DFT results

We ran r²SCAN on TmNiP (P63/mmc) and found that its B0 is 139 GPa. When Hf₂Ni₉Sn (P3̄m1, #164) is calculated with PBEsol, the B0 is 198 GPa. When AlGaInMnO₆ (Pna2₁, #33) is calculated with r²SCAN, the B0 is 167 GPa. We ran r²SCAN on Co2VSi (P63/mmc) and found that its B0 is 215 GPa. When ScVGe (I4/mmm) is calculated with r²SCAN, the B0 is 98 GPa. We ran r²SCAN on Ti3FeN (Pm-3m) and found that its B0 is 178 GPa. When MnRuGa (I-4m2) is calculated with r²SCAN, the B0 is 126 GPa. When Co₁₃Cu₅O₂₄ (I4̄m2, #119) is calculated with r2SCAN+U, the B0 is 212 GPa. When SV (Pnma, #62) is calculated with PBEsol, the B0 is 172 GPa. We ran r²SCAN on V8GaC4 (C2/m) and found that its B0 is 216 GPa. When Al₂CoFe (P4/mmm, #123) is calculated with r²SCAN, the B0 is 153 GPa. We ran r²SCAN on BaMnRuH6 (P63mc) and found that its B0 is 49 GPa. When AgAuBr₃ (C2/m, #12) is calculated with r2SCAN+rVV10, the B0 is 14 GPa. We ran PBEsol on NbO2 (I4/mmm) and found that its B0 is 71 GPa. Experimentally, NbO2 (distorted rutile (alpha), I41/a) has a bulk modulus of 230 GPa (powder, equation of state from x-ray diffraction). When CdZnTe2 (I-42d) is calculated with r2SCAN+rVV10, the B0 is 47 GPa. We ran r2SCAN+U on Cu₅F₂₁Li₃Na₃ (P321, #150) and found that its B0 is 59 GPa.